First-principles data

crystal & symmetry & case & theory & remark & result & measured \\
\hline
Al$_3$B$_5$N$_8$ & No. 25 & at 2 GPa & rev-vdW-DF2 & - & calculated E$_{gap}$ 2.5 eV & - \\
PbSnBr4 & R-3m & - & LDA & - & lowest optical phonon frequency at Γ (imaginary shown as negative) 25.57 cm-1 & - \\
NaCl-type HLi & - & -1.6% uniaxial strain along [111] & PBEsol+D3(BJ) & - & static k value 13 & unstrained HLi (Fm-3m): static permittivity 12.9 (table mostly at 300 K) \\
C$_2$NbSi & No. 156 & P3m1 order with 38% unlike pairs & LDA & doubtful: it includes the strain energy of another functional's geometry & energy difference ΔE with respect to the P63mc ordered configuration -52.53 meV atom⁻¹ & - \\
HfNi2Si2 & I4/mmm & -2.4% biaxial strain in the (001) plane & PBE & - & density of states within about 0.2 eV of the Fermi energy 0.599 states/eV per atom; strain energy per atom 11.52 meV atom⁻¹; half-trace of the in-plane stress tensor (compression negative) -5.880 GPa & - \\
BiSbS3 & Cc & - & PBEsol & - & hole effective mass m$_h$* harmonically averaged over directions 0.650 mₑ & - \\
InSbSeTe$_2$ & - & 2D slab & PBEsol & doubtful & VBM depth below vacuum 5.3 eV & - \\
Bi$_2$O$_6$SnZn & No. 146 & - & PBE & - & formation energy from the elements -1.3 eV per atom & - \\
SrHfO3 & P4/mbm & - & MACE-MPA-0 (machine-learned potential) & - & volume per atom 14 Å³/atom & - \\
FeMn$_2$Ni$_3$ & No. 47 & -2% uniaxial strain along [100] & vdW-DF-cx & - & total magnetic moment per atom 1.0 μ_B/atom & - \\
CuInO2 & P63/mmc & - & revPBE & doubtful: the gap is so narrow that the bands may be crossed or inverted & calculated E$_{gap}$ 0.1 eV & - \\
Cu$_3$Pt & No. 44 & - & LDA & - & density of states within about 0.2 eV of the Fermi energy 0.404 states/eV per atom; average v$_F$ 6.218 10⁵ m/s & - \\
HfO$_5$W & No. 107 & - & r2SCAN & doubtful: it includes the strain energy of another functional's geometry & formation energy from the elements -2.8 eV per atom & - \\
BiLiPd$_2$ & No. 123 & P4/mmm order with 67% unlike pairs & PBE & - & density of states within about 0.4 eV of the Fermi energy 0.513 states/eV per atom & - \\
AlAs$_2$B$_4$N$_3$ & No. 8 & - & GFN1-xTB (tight binding) & doubtful: it relaxed to a cell whose proportions differ from the given one's by over 8% & lowest optical phonon frequency at Γ (imaginary shown as negative) -173.0 cm-1 & - \\
YScSb4 & Amm2 & - & optB88-vdW & - & calculated E$_{gap}$ 0.0 eV & - \\
NiAs-type NiTe & No. 194 & -1.5% biaxial strain in the (0001) plane, other dimensions held & SevenNet-l3i5 (machine-learned potential) & without LO-TO splitting & highest phonon wavenumber at q = 0 (without LO–TO splitting) 234 cm-1 & - \\
B2 AgSc & - & - & PBEsol & - & incompressibility 91 GPa & - \\
BFe & No. 62 & spins ferromagnetic & r2SCAN & - & density of states within about 0.2 eV of the Fermi energy 0.602 states/eV per atom; spin polarization ratio near the Fermi energy -32.47 %; maximum local spin moment 1.900 μ_B & BFe (Pnma): ordered moment 1.1 μB (for Fe, 4 K, magnetisation) \\
GeSi$_2$ & No. 156 & - & BLYP & - & volume per atom 23 Å³/atom & - \\
Na5LiSe6 & P-62m & -0.8% uniaxial strain along [001] & PBEsol & - & lattice parameter along the a axis 7.854 Å; lattice constant c 5.491 Å; ρ$_{calc}$ 3.392 g/cc; average nearest-neighbor distance ⟨d$_{NN}$⟩ 2.701 Å; minimum first-shell coordination distance d$_{min}$ of Na 2.939 Å; d$_{max}$ from Na to its first coordination shell 3.073 Å & - \\
Co$_2$NiPt & No. 12 & - & EAM (force field) & without LO-TO splitting & highest phonon wavenumber at q = 0 (without LO–TO splitting) 289 cm-1 & - \\
Al$_2$CaSi$_2$ & No. 164 & +3% biaxial strain in the (0001) plane & SevenNet-0 (machine-learned potential) & - & volume per atom 22 Å³/atom & unstrained Al2CaSi2 (P-3m1): volume 21.11 Å³/atom (diffraction) \\
zincochromite (Cr$_2$O$_4$Zn) & - & +1.2% biaxial strain in the (001) plane & PBEsol & not the ground state & lowest optical phonon frequency at Γ (imaginary shown as negative) 167.2 cm-1 & - \\